{"compound": "cubic spinel zinc indate", "method": "DFT-PBEsol", "remark": "doubtful", "⟨ε_∞⟩": 4.778, "n_∞ (orientational average)": 2.186}
{"compound": "cubic caesium silver indium chloride", "method": "DFT-PBE", "remark": "doubtful", "⟨ε_∞⟩": 3.647, "n_∞ (orientational average)": 1.910}
{"compound": "ordered Ga0.5Al0.5P0.25As0.75", "space_group": "No. 115", "system": "under biaxial strain of +0.5% in the (001) plane", "method": "r2SCAN+D3(BJ)-ATM", "⟨ε_∞⟩": 9.398, "n_∞ (orientational average)": 3.066}
{"compound": "ordered Mg0.25Zn0.75O", "space_group": "No. 25", "system": "(001) plane strained biaxially by +1.5%, remaining dimensions unchanged", "method": "DFT-PBE", "remark": "doubtful", "⟨ε_∞⟩": 4.558, "n_∞ (orientational average)": 2.135}
{"compound": "wurtzite cadmium monosulfide", "system": "(0001) plane strained biaxially by -2.4%, remaining dimensions unchanged", "method": "DFT-PBE", "remark": "doubtful", "⟨ε_∞⟩": 6.048, "n_∞ (orientational average)": 2.459, "lab value": "unstrained CdS (P63mc): electronic permittivity 5.27 (298 K); unstrained CdS (wurtzite, P63mc): refractive index 2.529"}
{"compound": "ordered Cd0.25Hg0.25Zn0.5S", "space_group": "No. 156", "system": "under biaxial strain of -2% in the (0001) plane", "method": "DFT-PBE", "remark": "doubtful", "⟨ε_∞⟩": 7.279, "n_∞ (orientational average)": 2.698}
{"compound": "CsSrI3 (cesium strontium iodide)", "space_group": "No. 221", "method": "DFT-PBE", "⟨ε_∞⟩": 3.090, "n_∞ (orientational average)": 1.758, "linear birefringence (e-ray index minus o-ray index)": 0.000}
{"compound": "rock-salt potassium fluoride", "method": "PBE+D3(BJ)", "⟨ε_∞⟩": 1.985, "n_∞ (orientational average)": 1.409, "linear birefringence (e-ray index minus o-ray index)": 0.000, "lab value": "electronic permittivity 1.85 (square of refractive index), refractive index 1.36 (298 K, visible light)"}
{"compound": "cubic rubidium hexabromostannate(IV)", "system": "1 GPa", "method": "DFT-PBEsol", "remark": "doubtful", "⟨ε_∞⟩": 3.929, "n_∞ (orientational average)": 1.982}
{"compound": "GeSiO4", "space_group": "I-4m2", "method": "DFT-PBE", "⟨ε_∞⟩": 3.590}
{"compound": "MgGa2GeN4", "space_group": "Pmm2", "method": "DFT-PBEsol", "remark": "doubtful", "⟨ε_∞⟩": 5.876}
{"compound": "GeZnO2", "space_group": "Cmmm", "method": "DFT-PBE", "remark": "doubtful", "⟨ε_∞⟩": 6.361, "n_∞ (orientational average)": 2.522}
{"compound": "ordered Cd0.25Zn0.75S0.5Se0.5", "space_group": "No. 156", "system": "(0001) plane strained biaxially by -3.6%, remaining dimensions unchanged", "method": "DFT-PBE", "remark": "doubtful", "⟨ε_∞⟩": 6.907, "n_∞ (orientational average)": 2.628}
{"compound": "YPaO4", "space_group": "No. 141", "system": "(001) plane strained biaxially by +4.5%, remaining dimensions unchanged", "method": "DFT-r2SCAN", "⟨ε_∞⟩": 5.067, "n_∞ (orientational average)": 2.251, "linear birefringence (e-ray index minus o-ray index)": 0.013}
{"compound": "rock-salt rubidium bromide", "method": "DFT-PBEsol", "⟨ε_∞⟩": 2.607, "n_∞ (orientational average)": 1.615, "linear birefringence (e-ray index minus o-ray index)": 0.000, "lab value": "electronic permittivity 2.34 (298 K), refractive index 1.553 (powder, at 589 nm, grain immersion in white light)"}
{"compound": "Cd3ZnS4", "space_group": "P-43m", "system": "+3% shear strain between [001] and [110]", "method": "DFT-PBEsol", "remark": "doubtful", "⟨ε_∞⟩": 6.375}
{"compound": "ferroelectric LiTaO3", "space_group": "R3c", "method": "DFT-PBEsol", "⟨ε_∞⟩": 5.189, "n_∞ (orientational average)": 2.278, "linear birefringence (e-ray index minus o-ray index)": 0.033, "lab value": "electronic permittivity 4.5 (single crystal, in the basal plane, 300 K, infrared reflectivity fit), refractive index 2.18 (at 633 nm, zero field), size of the birefringence 0.006 (single crystal, at 589 nm)"}
{"compound": "CuAlTi2O6", "space_group": "R3", "system": "-0.75% biaxial strain in the (0001) plane", "method": "DFT-PBEsol", "remark": "doubtful", "⟨ε_∞⟩": 9.450, "n_∞ (orientational average)": 3.074}
{"compound": "NbFeP", "space_group": "No. 216", "method": "DFT-PBEsol", "remark": "doubtful", "⟨ε_∞⟩": 22.00, "n_∞ (orientational average)": 4.690}
{"compound": "c-zirconium(IV) oxide", "system": "6 GPa", "method": "DFT-PBEsol", "⟨ε_∞⟩": 5.847, "n_∞ (orientational average)": 2.418, "linear birefringence (e-ray index minus o-ray index)": 0.000, "lab value": "ZrO2 (baddeleyite, P21/c) at ambient pressure: size of the birefringence 0.07 (single crystal, at 589 nm); ZrO2 (cubic, Fm-3m) at ambient pressure: electronic permittivity 4.8, refractive index 2.15 (single crystal, at 589 nm)"}
{"compound": "NbSe2Br2", "space_group": "No. 12", "system": "under biaxial strain of +3.6% in the (001) plane", "method": "PBE+D3(BJ)", "remark": "doubtful", "⟨ε_∞⟩": 7.164, "n_∞ (orientational average)": 2.676}
{"compound": "zinc-blende gallium mononitride", "space_group": "No. 216", "method": "DFT-PBEsol", "⟨ε_∞⟩": 6.195, "n_∞ (orientational average)": 2.489, "linear birefringence (e-ray index minus o-ray index)": 0.000, "lab value": "electronic permittivity 5.35 (zinc blende, single crystal, 300 K), refractive index 2.3 (zincblende, at 1550 nm)"}
{"compound": "MgF2 (magnesium difluoride)", "space_group": "No. 152", "method": "DFT-PBEsol", "⟨ε_∞⟩": 1.525, "n_∞ (orientational average)": 1.235, "linear birefringence (e-ray index minus o-ray index)": 0.002, "lab value": "MgF2 (P42/mnm): refractive index 1.389 (polycrystal, at 587.6 nm, hot-pressed, Irtran 1), size of the birefringence 0.012 (single crystal, at 589.3 nm); MgF2 (rutile, P42/mnm): electronic permittivity 1.9"}
{"compound": "10H-carborundum", "space_group": "No. 156", "system": "(0001) plane strained biaxially by +3.6%, remaining dimensions unchanged", "method": "DFT-r2SCAN", "⟨ε_∞⟩": 6.825, "lab value": "unstrained SiC (α): electronic permittivity 6.7 (from n squared)"}